First-principles data

Task: estimate the HSE06 hybrid DFT result for BaZn₂P₂O₈ (P2₁/c, no. 14).
Answer: calculated direct gap Eg^dir 6.12 eV and calculated band gap including spin-orbit coupling 6.12 eV

Q: What does r²SCAN+rVV10 give for YPTeSe₃ (P1̄, no. 2)?
A: The calculated direct gap Eg^dir is 0.94 eV and the calculated band gap including spin-orbit coupling is 0.76 eV.

Q: What does HSE06 hybrid DFT give for MnKCl₃ (Pnma, no. 62)?
A: The calculated direct gap Eg^dir is 4.98 eV.

Q: What does HSE06 hybrid DFT give for MoBiF₆ (R3̄, no. 148)?
A: The calculated direct gap Eg^dir is 3.73 eV.

Task: estimate the HSE06 hybrid DFT result for CeRbSe₄ (P4/nbm, no. 125).
Answer: calculated direct gap Eg^dir 2.20 eV

Task: estimate the HSE06 hybrid DFT result for Li2Eu5O8 (C2/m).
Answer: calculated direct gap Eg^dir 0.54 eV

Q: What does HSE06 hybrid DFT give for BaLiCsBr₄ (P2₁/m, no. 11)?
A: The calculated direct gap Eg^dir is 5.40 eV and the calculated band gap including spin-orbit coupling is 5.33 eV.

Task: estimate the HSE06 hybrid DFT result for Tb₅CsS₈ (C2/m, no. 12) (remark: 4f levels left out).
Answer: calculated direct gap Eg^dir 3.11 eV

Q: What does HSE06 hybrid DFT give for Al₂MgO₄ (R3m, no. 160)?
A: The calculated direct gap Eg^dir is 6.49 eV and the calculated band gap including spin-orbit coupling is 6.48 eV.

Task: estimate the r2SCAN meta-GGA result for CaAg2F8 (I422).
Answer: calculated direct gap Eg^dir 1.87 eV

In experiments on Nb3Br8 (R-3m), the optical gap is 0.37 eV (layer-dimerized low-temperature phase, single crystal, FTIR transmission spectroscopy).
Task: estimate the HSE06 hybrid DFT result for beta-Nb₃Br₈.
Answer: calculated direct gap Eg^dir 1.26 eV

Task: estimate the r²SCAN+U+rVV10 result for CuRbSbCl₆ (P1, no. 1).
Answer: calculated direct gap Eg^dir 1.42 eV and calculated band gap including spin-orbit coupling 1.37 eV